KAlMo2O8(10-10) surface in P-3m1, 9.7 Å film by PBEsol → ionization potential (IP) 6.4 eV
Hf2CS in R-3m, substitutional Br impurity at the S site (Br(S)), 1 in 7 by PBE → a-axis lattice constant 3.413 Å, cell length c 18.27 Å, average nearest-neighbor distance at the 6-coordinate dopant site 2.801 Å, ΔV/V (per-atom volumes) 1.730 %
ThCr2Si2-type BaRu2As2 by r2SCAN (remark: doubtful: it includes the strain energy of another functional's geometry) → ΔHf -0.8 eV/atom
HfSn2S4Se2 in P3m1, neutral vacant Se site (Vac(Se)) (next to 3 Hf), 36-atom cell by PBE (remark: doubtful: the moment doesn't fit the electron count, so bands are partly filled on this k-mesh) → cell spin magnetic moment 0.666 μ_B, max. atomic spin moment ms 0.216 μ_B
LiSrSb(010) surface in Pnma, 9.5 Å film by PBEsol → calculated Eg^dir 1.115 eV
SiCO4 in P2, neutral vacant Si site (Vac(Si)) (site 2 of 2), 36-atom cell by r²SCAN0 → calculated largest eigenvalue gap in the neighborhood of the Fermi level 4.804 eV, calculated energy separation between the highest filled and lowest empty states 4.425 eV, cell spin magnetic moment 4 μ_B, max. atomic spin moment ms 0.665 μ_B
BaSrCa8 in P4/m by r2SCAN (remark: doubtful: it includes the strain energy of another functional's geometry) → ΔHf 0.0 eV/atom
NaSbTe2(11-20) surface in R-3m, 10.9 Å film by LDA → EA 4.3 eV
In2SeS in R3m by rVV10 (remark: without LO-TO splitting) → highest Γ-point phonon frequency 260 cm⁻¹
Ti2NbN3 in Pmmm, substitutional C impurity at the N site (C(N)) (site 3 of 4), 8.33% C by PBEsol → D(E) averaged from about 0.4 eV below to about 0.4 eV above EF 0.418 states/eV per atom
Ga6PN5 in Cm by PBEsol → ΔHf 0.0 eV/atom
half-Heusler YNiSb by RPBE → mean atomic volume 22 Å^3/atom; vs experiment: volume 20.96 Å³/atom (diffraction)
BiFe2AlO6 in R3, substitutional Pb impurity at the Bi site (Pb(Bi)), 1 in 4 by PBE → a-axis lattice constant 5.226 Å, cell length c 14.25 Å, average nearest-neighbor distance at the 6-coordinate dopant site 2.541 Å, ΔV/V (per-atom volumes) -0.319 %
L12 Pt3Mn(111) surface, 9.1 Å film by LDA → WF 5.5 eV
Zn3S2Se(100) surface in Imm2, 3.9 Å film by PBEsol → average nearest-neighbor distance ⟨dNN⟩ 2.264 Å, slab thickness d between the centres of the outermost atoms 2.594 Å, minimum distance between any two atoms 2.239 Å
KCd4P3 in R-3m, neutral P antisite on the Cd site (P(Cd)) (3-fold site), under -3% of biaxial strain in the (0001) plane, 32-atom cell, from the pure elements by PBEsol → energy of formation 1.3 eV